Task: estimate the r2SCAN meta-GGA result for CsRbMgCrH6 (P3m1) (spins alternating (10-11) planes).
Answer: total magnetic moment per atom 0.00 μ_B/atom

Q: What does r2SCAN meta-GGA give for WV2Ge2Si4 (C2/m)?
A: The E_form is -0.22 eV/atom.

Q: What does HSE06 hybrid DFT give for Pb2SnS3 (Pmmn) (+0.5% biaxial strain in the (001) plane)?
A: The lattice parameter a is 4.203 Å, the b is 12.60 Å, the cell parameter along the c axis is 6.119 Å, the ρ_calc is 6.452 g/cm^3, the average nearest-neighbor distance ⟨d_NN⟩ is 2.709 Å and the shortest center-to-vertex distance in the Pb coordination polyhedron is 2.775 Å.

Q: What does HSE06 hybrid DFT give for TaNi7 (P-6m2) (remark: doubtful: a missing or small moment may come from starting with too little spin, or none)?
A: The single-crystal elastic constant C44 is 66.11 GPa.

Task: estimate the r2SCAN meta-GGA result for tetragonal molybdenum titanium nitride (MoTi4N5) (I4/mmm).
Answer: mean density of states in a window of roughly ±0.2 eV centred on E_F 0.425 states/eV per atom, VRH shear modulus G 166.1 GPa, isotropic Young's modulus in the Voigt–Reuss–Hill (VRH) scheme 422.3 GPa, single-crystal elastic constant C11 550.7 GPa, single-crystal elastic constant C12 246.6 GPa and single-crystal elastic constant C13 133.8 GPa

Q: What does DFT-LDA give for Hg3ZnSe2Te2 (R3m)?
A: The VRH shear modulus G is 17.93 GPa, the isotropic Young's modulus in the Voigt–Reuss–Hill (VRH) scheme is 49.30 GPa, the single-crystal elastic constant C11 is 95.45 GPa, the single-crystal elastic constant C12 is 52.93 GPa, the single-crystal elastic constant C13 is 48.38 GPa and the single-crystal elastic constant C33 is 101.2 GPa.

In experiments on PVO4 (Cmcm), the volume is 10.65 Å³/atom (diffraction).
Task: estimate the HSE06 hybrid DFT result for PVO4 (Cmcm).
Answer: mean atomic volume 10.1 Å^3/atom

Task: estimate the HSE06 hybrid DFT result for monoclinic Pd3Ni3Ge2Si2 (Cm).
Answer: theoretical bandgap 0.00 eV

Task: estimate the SevenNet-l3i5 (machine-learned potential) result for NbTaInC (P-3m1) (remark: without LO-TO splitting).
Answer: top zone-centre optical mode 586 cm^-1

Q: What does r2SCAN meta-GGA give for hexagonal titanium chromium aluminum carbide (TiCr2AlC2) (P6_3/mmc) (uniaxially strained by -1% along [0001])?
A: The total magnetic moment per atom is 0.48 μ_B/atom.

Q: What does r2SCAN meta-GGA give for monoclinic tantalum niobium cobalt phosphide (TaNb3Co4P4) (Pm) (shear strain of +4.5% between the [100] and [001] directions)?
A: The average nearest-neighbor distance ⟨d_NN⟩ is 2.331 Å, the shortest center-to-vertex distance in the Nb coordination polyhedron is 2.505 Å and the longest Nb bond length in the first coordination shell is 3.015 Å.

Q: What does r2SCAN meta-GGA give for scheelite-type SrMoO4 (I41/a)?
A: The directionally averaged hole effective mass (harmonic mean) is 2.533 m0.

Q: What does DFT (PBEsol) give for orthorhombic Ag3ClI2 (Imm2)?
A: The directionally averaged hole effective mass (harmonic mean) is 0.460 m0, the VRH shear modulus G is 5.03 GPa, the isotropic Young's modulus in the Voigt–Reuss–Hill (VRH) scheme is 14.39 GPa, the VRH Poisson's ratio is 0.431 and the speed of sound (longitudinal, polycrystalline) is 2.743 km/s.

Q: What does DFT (PBEsol) give for rhombohedral iron iridium silicide (FeIr4Si2) (R-3m)?
A: The total magnetic moment per atom is 0.53 μ_B/atom.

Q: What does optB86b-vdW give for Na2TlNbO4 (I-42m)?
A: The directionally averaged hole effective mass (harmonic mean) is 2.708 m0.

Task: estimate the r2SCAN+D3(BJ) result for monoclinic platinum tantalum telluride (PtTa2Te6) (C2/m) (under an applied pressure of 1 GPa).
Answer: mean density of states in a window of roughly ±0.2 eV centred on E_F 0.412 states/eV per atom